Calculated properties

HISS predicts that RuFe$_{2}$Al$_{3}$ in P4/mmm has a calculated energy gap of 0.00 eV.
HSE06+D3(BJ) predicts that In$_{2}$Ga$_{4}$Te$_{3}$Se$_{3}$ in Cm has a calculated energy gap of 1.54 eV.
HSE03 gives the PbRuTeO$_{6}$ (11$\bar{2}$0) surface in P312 (slab thickness = 5.3 Å) a calculated energy gap of 1.30 eV.
hybrid DFT (HSE06) gives Ag2BiSbSe4 in Imma a calculated energy gap of 0.65 eV.
HSE12s gives the (100) surface of BaIrRhB2 in I-4m2 (3.9 Å film) a calculated energy gap of 0.00 eV.
r²SCAN+SOC predicts that the Ti$_{3}$Mo$_{2}$Pt (110) surface in P4/mmm (slab thickness = 6.7 Å) has a calculated energy gap of 0.00 eV.
hybrid DFT (HSE06) gives the Au (0001) surface in R$\bar{3}$m (slab thickness = 4.8 Å) a calculated energy gap of 0.00 eV. As measured, bulk Au (phase not stated) has a band gap of 0 eV (a metal, no gap).
hybrid DFT (HSE06) gives a (100) film of LaIrGeN (about 10 Å thick (on the ordered crystal's own axes), with Pd for the outermost Ir) a calculated energy gap of 0.00 eV.
GW (G₀W₀@r²SCAN) gives a sheet of WMoO6 in Pm (1 layer) a calculated energy gap of 3.22 eV.
DFT (r2SCAN) gives Sc$_{4}$MnCrCo$_{6}$ in C2/m a calculated energy gap of 0.00 eV.
hybrid DFT (HSE06) gives the SrPt$_{4}$Ga$_{2}$ (001) surface in P4$_{2}$/mnm (slab thickness = 10.0 Å) a calculated energy gap of 0.00 eV.
B3LYP gives SrYCuSeTe$_{2}$ in Cmcm a calculated energy gap of 1.84 eV.
hybrid DFT (HSE06) predicts that the (110) surface of ScHf3Pt2 in Pmc21 (7.9 Å film) has a calculated energy gap of 0.00 eV.
DFT-PBEsol predicts that Y$_{3}$Ag$_{2}$In in P4/mmm has a calculated energy gap of 0.00 eV.
hybrid DFT (HSE06) gives Ir3Pt2Pd in P-1 a calculated energy gap of 0.00 eV.
HISS predicts that WSSe in Pnma has a calculated energy gap of 1.62 eV. When WSSe (P3m1) is measured, the optical gap is 1.89 eV (film, 1 layer, 4 K, reflectance contrast and photoluminescence).
hybrid DFT (HSE06) predicts that the Zr$_{4}$NiP (101) surface in P4/mcc (slab thickness = 6.1 Å) has a calculated energy gap of 0.00 eV.
DFT-PBEsol predicts that Hf$_{2}$Zr$_{3}$Rh$_{3}$ in Immm has a calculated energy gap of 0.00 eV.
hybrid DFT (HSE06) predicts that the (010) surface of LaYIrGa in Amm2 (6.2 Å film) has a calculated energy gap of 0.00 eV.
DFT-PBEsol predicts that the GeO$_{2}$ (010) surface in Cc (slab thickness = 4.5 Å) has a calculated energy gap of 3.55 eV. In the lab, bulk GeO2 (rutile, P42/mnm) shows a band gap of 4.68 eV.
HSE06+D3(BJ) gives AlIn5Ga2Te2Se6 in Pm a calculated energy gap of 0.89 eV.
DFT (LDA) predicts that PtCu in Pm$\bar{3}$m has a calculated energy gap of 0.00 eV.
HSE12 predicts that a thin film exposing the (001) face of TiCo (with a thickness of about 8 Å) has a calculated energy gap of 0.00 eV.
HSEsol+SOC predicts that the (110) surface of CaTi2WO8 in C2/m (14.1 Å film) has a calculated energy gap of 3.67 eV.
WC gives Fe$_{5}$CoAl$_{6}$ in Cmmm a calculated energy gap of 0.00 eV.
r²SCAN+SOC gives the Sc$_{4}$PdAg$_{3}$ (110) surface in P4/mmm (slab thickness = 11.8 Å) a calculated energy gap of 0.00 eV.
hybrid DFT (HSE06) gives the (110) surface of MgPtIn in F-43m (8.9 Å film) a calculated energy gap of 0.00 eV.
hybrid DFT (HSE06) gives hexagonal close-packed Ba a calculated energy gap of 0.00 eV. Experimentally, Ba (bcc, Im-3m) has a band gap of 0 eV (a metal, no gap).
hybrid DFT (HSE06) predicts that the YInV$_{2}$O$_{8}$ (100) surface in I$\bar{4}$m2 (slab thickness = 3.5 Å) has a calculated energy gap of 3.80 eV.
hybrid DFT (HSE06) gives TiSn7O16 in C2 a calculated energy gap of 3.72 eV.
hybrid DFT (HSE06) predicts that the ScPtCu (100) surface in I4mm (slab thickness = 5.0 Å) has a calculated energy gap of 0.00 eV.
HISS gives the LaPtGe$_{3}$ (100) surface in I4mm (slab thickness = 9.0 Å) a calculated energy gap of 0.00 eV.